{"compound": "Ag1 Au3 Li4 Se4", "space_group": "#12", "method": "HSE", "remark": "doubtful: it relaxed to a cell whose proportions differ from the given one's by over 8%", "atomic volume [Å³/atom]": 22.2}
{"compound": "V4LiCuC2", "space_group": "P-6m2", "method": "r²SCAN", "atomic volume [Å³/atom]": 12.1}
{"compound": "Ba1 Nb1 O6 Ta1", "space_group": "#8", "method": "GGA-PBEsol", "atomic volume [Å³/atom]": 15.5}
{"compound": "Au3Cu", "space_group": "I4/mmm", "system": "-2.4% biaxial strain in the (100) plane", "method": "PET-OMAD-S (machine-learned potential)", "atomic volume [Å³/atom]": 15.5, "lab value": "unstrained Au3Cu (Pm-3m): volume = 17.07 Å³/atom (diffraction)"}
{"compound": "Mg2PbSnTe4", "space_group": "Pmm2", "method": "r²SCAN+rVV10", "atomic volume [Å³/atom]": 29.8}
{"compound": "Ca1 Pb2 Se3 Sr1 Te1", "space_group": "#6", "method": "r²SCAN", "atomic volume [Å³/atom]": 30.8}
{"compound": "As1 Ga1 Na1", "space_group": "#12", "system": "biaxially strained by -1% in the (001) plane", "method": "r²SCAN", "atomic volume [Å³/atom]": 22.9}
{"compound": "Ba2CdB2O6", "space_group": "C2/m", "system": "+2% uniaxial strain along [010]", "method": "GGA-PBEsol", "atomic volume [Å³/atom]": 13.5}
{"compound": "Hg3ZnS4", "space_group": "Amm2", "system": "at 2 GPa", "method": "Stillinger-Weber (force field)", "atomic volume [Å³/atom]": 23.1}
{"compound": "Al3 Nb1 Rh1 Ru3", "space_group": "#38", "method": "BLYP", "atomic volume [Å³/atom]": 14.8}
{"compound": "BaAg2S2", "space_group": "P-3m1", "method": "GGA-PBEsol", "atomic volume [Å³/atom]": 22.8, "lab value": "volume = 23.97 Å³/atom (diffraction)"}
{"compound": "Nb3 Sc2 Zn1", "space_group": "#123", "method": "PET-OMat-S (machine-learned potential)", "atomic volume [Å³/atom]": 19.1}
{"compound": "S4 Se2 Ti2 Zr1", "space_group": "#156", "system": "biaxially strained by -0.5% in the (0001) plane", "method": "rVV10", "atomic volume [Å³/atom]": 21.6}
{"compound": "Al7 As4 P2 Sb1", "space_group": "#160", "method": "r²SCAN", "atomic volume [Å³/atom]": 23.1}
{"compound": "fcc Pd", "method": "GGA-PBEsol", "atomic volume [Å³/atom]": 14.6, "lab value": "volume = 14.75 Å³/atom (diffraction)"}
{"compound": "AgGaGeSe4", "space_group": "I-4", "system": "+2.4% uniaxial strain along [100]", "method": "r²SCAN", "atomic volume [Å³/atom]": 25.7}
{"compound": "Al2 As1 Sb1", "space_group": "#115", "method": "SCAN", "atomic volume [Å³/atom]": 26.0}
{"compound": "Bi2 O2 Se1", "space_group": "#139", "method": "PET-MAD-S 1.6 (machine-learned potential)", "atomic volume [Å³/atom]": 18.6, "lab value": "volume = 18.49 Å³/atom (diffraction)"}
{"compound": "β-Sn", "space_group": "I41/amd", "system": "+0.5% uniaxial strain along [100]", "method": "GFN1-xTB (tight binding)", "remark": "doubtful: this method may have relaxed the cell to another structure than the given one", "atomic volume [Å³/atom]": 21.6, "lab value": "unstrained Sn (I41/amd): volume = 27.05 Å³/atom (diffraction)"}
{"compound": "Al2 As3 In2 Sb1", "space_group": "#8", "method": "r²SCAN", "atomic volume [Å³/atom]": 27.0}
{"compound": "Heusler ZrRu₂Sn", "system": "biaxially strained by -0.5% in the (001) plane", "method": "MACE-MPA-0 (machine-learned potential)", "atomic volume [Å³/atom]": 16.7}
{"compound": "Ga1 I1", "space_group": "#12", "method": "HSE06+D3(BJ)", "atomic volume [Å³/atom]": 35.8}
{"compound": "BeCdZn2Se4", "space_group": "Pmm2", "method": "r²SCAN", "atomic volume [Å³/atom]": 22.6}
{"compound": "Al1 Mg1 Rh2", "space_group": "#123", "method": "r²SCAN", "atomic volume [Å³/atom]": 13.8}
{"compound": "Al4 As3 N1", "space_group": "#25", "method": "LDA", "atomic volume [Å³/atom]": 18.5}
{"compound": "Al3NAs2", "space_group": "I-4m2", "system": "-1.5% uniaxial strain along [110]", "method": "AM05", "atomic volume [Å³/atom]": 17.6}
{"compound": "Ti1 Zn1 Zr4", "space_group": "#123", "method": "HSE", "atomic volume [Å³/atom]": 20.9}
{"compound": "Co1 Ge1 Y1", "space_group": "#129", "method": "optPBE-vdW", "atomic volume [Å³/atom]": 18.3}
{"compound": "Mg1 S1 Se1 Zn1", "space_group": "#109", "method": "GGA-PBEsol", "atomic volume [Å³/atom]": 18.0}
{"compound": "Ag1 Cu1 Ga2 O4", "space_group": "#187", "system": "biaxially strained by -3.6% in the (0001) plane", "method": "LDA", "atomic volume [Å³/atom]": 10.5}
{"compound": "Al1 Ga1 Y2", "space_group": "#225", "method": "r²SCAN", "atomic volume [Å³/atom]": 23.1}
{"compound": "CdI2-type HfSe₂", "method": "HSE06+D3(BJ)", "atomic volume [Å³/atom]": 23.4}